Computed values

Within DFT (LDA), a nanosheet of ReSeTe (remark: doubtful) is found to have a work function of 3.68 eV.

Within SevenNet-l3i5 (machine-learned potential), Sn5Si3 [P3m1] is found to have a lowest optical phonon at the zone centre (negative if imaginary) of 25.52 cm⁻¹.

InGa2P3 [P3m1] was studied in DFT (LDA), where its volume equals 21.4 Å³/atom.

Within DFT-PBE, RuNi2Co3 [P3m1] is found to have a density of 9.515 g/cm³, a mean distance to the nearest neighbour of 2.486 Å, a lattice constant a of 2.562 Å, a lattice constant c of 12.13 Å and a mean distance from the Ni site to its 12 nearest neighbours of 2.540 Å.

Within DFT-PBEsol, TaNb2P3 [P-6m2] is found to have a volume of 15.5 Å³/atom.

Within PET-OMat-S (machine-learned potential), ScHfCo2 [P4/mmm] (33% unlike-species pairs, P4/mmm ordering) is found to have an energy relative to the Fm-3m order of -10.39 meV/atom.

Bi2Sb2S3Te3 [Cm] was studied in DFT (LDA), where its mean electron effective mass equals 0.16 m_e.

ScZrMn12P7 [Pm] was studied in DFT-PBE, where its net magnetic moment equals 0.22 μB/atom.

Within PET-MAD-S 1.6 (machine-learned potential), PtPdF8 [C2] (remark: without LO-TO splitting) is found to have a highest zone-center phonon frequency of 659 cm-1.

LaFeO3 [R-3c] (nonmagnetic calculation) was studied in DFT-PBEsol (remark: doubtful), where its energy relative to the ferromagnetic start equals 411.2 meV per Fe atom.

GeSi4C5 [I-4m2] (ε_[110] = -1.2%, uniaxial) was studied in DFT-PBEsol, where its volume equals 10.6 Å³/atom.

Within PET-OMAD-S (machine-learned potential), Hf5Zr2N7 [C2/m] is found to have a bulk modulus of 259 GPa.

GeBiSbTe4 [C2/m] (biaxially strained by +1% in the (001) plane) was studied in DFT-PBE, where its energy relative to the unstrained cell equals 1.302 meV/atom and its mean in-plane stress, positive in tension equals 0.680 GPa.

CuSe [P63/mmc] (initial structure: NiAs type) was studied in MACE-MPA-0 (machine-learned potential), where its formation energy equals -0.06 eV/atom. Experiment gives CuSe (α, P63/mmc) a formation enthalpy of -39.5 kJ/mol (298.15 K, direct synthesis calorimetry).

LiNiInF6 [P-31c] was studied in DFT-r2SCAN, where its net magnetic moment equals 0.22 μB/atom.

Within DFT (LDA), LaCoO3 [Imma] ((010) in-plane biaxial strain of -4.5%, no out-of-plane cell relaxation) is found to have a net magnetic moment of 0.21 μB/atom. In experiments on LaCoO3 (phase not stated), the saturation moment per atom is 0.14 μB (film, 10 K, epitaxially strained on LSAT(111)).

Rb2ScAgBr6 [Fm-3m] (+3% biaxial strain in the (111) plane) was studied in optB88-vdW, where its mean electron effective mass equals 0.54 m_e.

Within DFT-PBEsol, hcp Ru [P63/mmc] (at 8 GPa) is found to have a volume of 13.0 Å³/atom. In the lab, Ru (P63/mmc) at ambient pressure shows a volume of 13.55 Å³/atom (diffraction).

Within DFT-r2SCAN, Ti2NbCN2 [Amm2] (biaxially strained by +0.5% in the (100) plane) is found to have a volume of 10.2 Å³/atom.

Within WC, NiAgPt2 [R-3m] (same cell size and shape as NiAgCu2) (remark: doubtful) is found to have a density of states within about 0.2 eV of the Fermi level of 1.013 states/eV per atom.

Within DFT-PBEsol, cubic VFeSb (same cell size and shape as NbFeSb) is found to have a calculated band gap of 0.31 eV.

Within DFT-PBE, half-Heusler MgNiBi [F-43m] is found to have a volume of 20.6 Å³/atom.

Within MACE-MPA-0 (machine-learned potential), Rb4IrAuC4 [P-3m1] is found to have a volume of 27.0 Å³/atom.

Within DFT-PBEsol, TaMoB4 [P-6m2] is found to have a formation energy of -0.59 eV/atom.

Within DFT-PBEsol, L12 NbRu3 [Pm-3m] (-1.6% biaxial strain in the (001) plane) is found to have a volume of 14.1 Å³/atom.

Within DFT-PBEsol, PbSi5 [P3m1] is found to have a density of states within about 0.2 eV of the Fermi level of 0.159 states/eV per atom.

Within DFT-PBE, Ag [C2/m] (biaxially strained by +1.2% in the (001) plane) is found to have a density of states within about 0.2 eV of the Fermi level of 0.275 states/eV per atom, a mean Fermi velocity of 13.88 10⁵ m/s, an energy relative to the unstrained cell of 1.093 meV/atom and a mean in-plane stress, positive in tension of 0.774 GPa.

Lu2CoRu5B4 [Cmmm] was studied in DFT-PBEsol, where its volume equals 12.3 Å³/atom.

Fe3Ni4 [C2/m] (-3% biaxial strain in the (100) plane) was studied in DFT-PBE, where its density of states within about 0.2 eV of the Fermi level equals 0.957 states/eV per atom, its spin polarisation near the Fermi level equals -62.72 %, its largest spin moment on one atom equals 2.613 μB, its energy relative to the unstrained cell equals 20.08 meV/atom and its mean in-plane stress, positive in tension equals -10.12 GPa.

Within DFT-PBE, hcp Hf [P63/mmc] is found to have a density of states within about 0.2 eV of the Fermi level of 0.791 states/eV per atom and a mean Fermi velocity of 4.003 10⁵ m/s.

HfCo2Si2 [I4/mmm] was studied in r²SCAN+rVV10, where its density of states within about 0.2 eV of the Fermi level equals 0.427 states/eV per atom.

Ta2HfNbV2C4 [Pm] was studied in DFT (LDA) (remark: doubtful: it includes the strain energy of another functional's geometry), where its formation energy equals -0.57 eV/atom.